Formula, Symmetry, Case, Method, Calculated Eg (direct) [eV], observed
YSc2In2N5, "Cm, no. 8", "(001) plane strained biaxially by -3%, remaining dimensions unchanged", PBE, 1.393, -
SiGeO4, "Cmmm, no. 65", uniaxial strain ε = +3% along [001], HSE06@PBE, 4.290, -
Zn5HgS6, "P3m1, no. 156", -, PBE0@PBE, 2.652, -
rock-salt aluminum nitride, -, P = 6 GPa, PBE0+D3(BJ), 8.273, "AlN (F-43m): smallest direct gap 5.93 eV (film, spectroscopic ellipsometry)"
HfSnO4, Cmmm, -1% uniaxial strain along [001], revTPSS, 2.301, -
willemite-II silicon nitride, "I-43d, no. 220", uniaxial strain ε = -1% along [001], PBE0@PBE, 6.389, unstrained Si3N4 (Fd-3m): band gap 5.05 eV
GaAl3O6, "R3, no. 146", shear strain of +3.6% between the [11-20] and [0001] directions, PBEsol, 4.825, "GaAl3O6 (alloy, R-3c): band gap 7.88 eV (film, XPS energy-loss onset)"
CSiO4, P321, -, r2SCAN, 6.570, -